TaTe2Cl6 (P-1): calculated and measured properties

Volume: calculated: r2SCAN+rVV10 28.25 Å³/atom | lab: 28.74 Å³/atom (diffraction)